Calculations on ZrSn2Se6 [R-3] with vdW-DF2 (remark: without LO-TO splitting) yield a highest phonon wavenumber at q = 0 (without LO–TO splitting) of 199 cm⁻¹. With r2SCAN+SOC, we obtain for Ga4BP4Sb [R3m] (at 12 GPa) a calculated band gap of 0.00 eV. Calculations on Al2Co3W [P4/mmm] (-1.5% biaxial strain parallel to (001)) with PET-OMat-S (machine-learned potential) yield an elastic strain energy of 5.914 meV atom⁻¹ and an average of the two in-plane principal stresses (tension taken as positive) of -5.320 GPa. With SevenNet-0 (machine-learned potential), we obtain for Os4YLa [F-43m] a formation enthalpy of -0.18 eV/atom. Calculations on Al5C3N [P63mc] (-1.5% biaxial strain in the (10-10) plane) with DFT-LDA yield a calculated band gap of 0.62 eV. In the lab, unstrained Al5C3N (alloy, P63/mmc) shows a band gap of 2.2 eV. Calculations on MoW2Nb2Ta [Cmmm] with MACE-MPA-0 (machine-learned potential) (remark: without LO-TO splitting) yield a highest phonon wavenumber at q = 0 (without LO–TO splitting) of 224 cm⁻¹. With r2SCAN+rVV10, we obtain for rhombohedral Sb2Te3 [R-3m] (+0.8% uniaxial deformation along [1-100]) a calculated minimum vertical band gap of 0.241 eV. With r2SCAN+D3(BJ), we obtain for GeBiTe3 [R-3] (+1.5% uniaxial deformation along [1-100]) an a of 7.436 Å, a lattice constant c of 21.58 Å, a density ρ of 6.470 g/cm^3, a mean nearest-neighbour distance of 2.671 Å, a minimum first-shell distance around Te of 2.592 Å and a longest Te bond length in the first coordination shell of 2.595 Å. Calculations on Al4LaY [F-43m] with DFT (r2SCAN) yield a frequency of the lowest Γ-point optical mode (negative values denote imaginary frequencies) of 135.4 cm⁻¹. Calculations on In3AsS3 [Cm] (+4.5% uniaxial strain along [001]) with MACE-MPA-0+D3(BJ) (machine-learned potential) yield a frequency of the lowest Γ-point optical mode (negative values denote imaginary frequencies) of 32.85 cm⁻¹. With DFT (PBEsol), we obtain for C-type Lu2Si2O7 (-3% biaxial strain parallel to (100)) a frequency of the lowest Γ-point optical mode (negative values denote imaginary frequencies) of 85.82 cm⁻¹, an orientationally averaged electronic relative permittivity εr,∞ of 3.375 and a direction-averaged n(0) of 1.837. As measured, Lu2Si2O7 (C2/m) has a refractive index of 1.74 (Ce-doped). Calculations on ordered AlP0.5As0.5 [Pmn21] with DFT (PBEsol) (remark: without LO-TO splitting) yield a highest phonon wavenumber at q = 0 (without LO–TO splitting) of 426 cm⁻¹. Calculations on SrKP [R-3m] with DFT (PBEsol) yield a formation enthalpy of -0.63 eV/atom. Calculations on TaHfCN [Pmma] with DFT (r2SCAN) yield an average DOS within approximately ±0.2 eV of the Fermi level of 0.263 states/eV per atom. With rMS-RPBEl, we obtain for CoNiW2As4 [P-3m1] a calculated band gap of 0.00 eV. Calculations on ordered Mg0.25Cd0.75Se0.25Te0.75 [P3m1] (-0.75% uniaxial deformation along [11-20]) with rMS-RPBEl yield an average volume per atom of 34.0 Å³ per atom. Calculations on Ca2AuPd [P4/mmm] with DFT (r2SCAN) yield a formation enthalpy of -0.75 eV/atom. With PET-OMat-S+D3(BJ) (machine-learned potential), we obtain for BaSrCa4P4 [C2/m] a formation enthalpy of -1.16 eV/atom. Calculations on YNi2P2 [P-3m1] (on the lattice of ScNi2P2) with SCAN+rVV10 yield an average DOS within approximately ±0.2 eV of the Fermi level of 0.679 states/eV per atom. With MACE-MPA-0 (machine-learned potential), we obtain for Ni2ZrAs2 [I4/mmm] (remark: doubtful: it relaxed to a cell whose proportions differ from the given one's by over 8%; without LO-TO splitting) a highest phonon wavenumber at q = 0 (without LO–TO splitting) of 252 cm⁻¹. Calculations on GaAl2As3 [C2221] with DFT (PBEsol) yield an incompressibility of 71 GPa. With DFT (r2SCAN), we obtain for Sc4Sr3O9 [R-3] an orientationally averaged effective hole mass (harmonic average) of 1.194 mₑ. With DFT (r2SCAN), we obtain for ZnAg2Au [I4/mmm] a density ρ of 12.00 g/cm^3, a mean nearest-neighbour distance of 2.806 Å, an a of 3.969 Å, a lattice constant c of 8.401 Å and a mean distance d_avg of the 12 nearest atoms from the Ag site of 2.862 Å. Calculations on SrTe [R3m] with DFT (r2SCAN) yield an average volume per atom of 38.2 Å³ per atom. With DFT (PBEsol), we obtain for V3Ti3C2N4 [P3m1] a formation enthalpy of -1.29 eV/atom. Calculations on ordered Hg0.4Cd0.6S0.8Se0.2 [R3m] with hybrid DFT (HSE06) yield a calculated band gap of 0.76 eV. With BLYP, we obtain for Cu2TiSb [P4/mmm] an average volume per atom of 16.7 Å³ per atom. Calculations on hexagonal BN (+2.4% biaxial strain parallel to (0001)) with hybrid DFT (HSE06) yield a calculated band gap of 5.37 eV. As measured, unstrained BN (hexagonal layered, P63/mmc) has a band gap of 6.08 eV (two-photon excitation spectroscopy). With DFT-LDA, we obtain for CdPdTi6 [Pm-3] an average DOS within approximately ±0.2 eV of the Fermi level of 1.341 states/eV per atom. Calculations on open-framework Si (Si24) [Cmcm] with hybrid DFT (HSE06) yield a calculated band gap of 1.04 eV. Experiment gives Si (Cmcm) a band gap of 1.35 eV (Si24, quasi-direct). With hybrid DFT (HSE06), we obtain for Ti4Mo [I4/m] an average DOS within approximately ±0.2 eV of the Fermi level of 1.062 states/eV per atom. With DFT (PBEsol), we obtain for SrNaP [R-3m] a GH of 18.51 GPa, a Hill-averaged Young's modulus of 46.91 GPa, a C11 of 60.62 GPa, a C12 of 19.39 GPa and a C13 of 21.56 GPa.